DFT results

Task: estimate the DFT-LDA result for Bi2ScAlO6 [R3] (+1.5% biaxial strain in the (0001) plane, other dimensions held).
Answer: strain energy 6.074 meV atom⁻¹ and mean in-plane stress σ∥ (positive = tensile) 5.722 GPa

Q: What does DD-r²SCANH give for monoclinic Ba2CaWO6 (barium calcium tungsten oxide) [#12] (uniaxial strain ∥ [001]: +2%)?
A: The theoretical band-gap energy is 5.3 eV.
When unstrained Ba2CaWO6 (I4/m) is measured, the band gap is 3.6 eV (powder, diffuse reflectance).

Q: What does r²SCAN give for tetragonal Zr-Ir-Ga compound ZrIr2Ga [#139] (at the lattice parameters of TiIr2Ga)?
A: The density of states within about 0.2 eV of the Fermi energy is 0.206 states/eV per atom, the average vF is 9.145 10⁵ m/s, the direction-averaged Drude plasma frequency is 5.763 eV, the ħω_p,ab is 2.306 eV, the Drude plasma energy ħω_p along the c axis is 9.434 eV and the (ρλ)_avg over directions is 14.27 10⁻¹⁶ Ω m².

Q: What does DFT-LDA give for tetragonal Y-Ta-Ga compound YTaGa [#129]?
A: The theoretical band-gap energy is 0.0 eV.

Q: What does PBEsol+D3 give for alpha-Al (under uniaxial strain of -3.6% in the [111] direction, other dimensions fixed) (remark: doubtful: the k-mesh, or the interpolation on it, may be too coarse)?
A: The strain energy is 11.78 meV atom⁻¹ and the applied uniaxial stress (σ > 0 for tension) is -7.066 GPa.

Q: What does WC give for rhombohedral NaGaO2 (sodium gallium oxide) [#166]?
A: The median of the optical transition energies is 7.157 eV.

Task: estimate the HISS result for orthorhombic Ba2SnS4 (barium tin sulfide) [#40].
Answer: volume per atom 30 Å^3/atom
In the lab, Ba2SnS4 (Pna21) shows a volume of 29.54 Å³/atom (diffraction).

Task: estimate the HISS result for cubic Ca-Al-La compound CaAl2La [#225].
Answer: softest optical mode frequency at q = 0 (negative if unstable) 163.1 cm^-1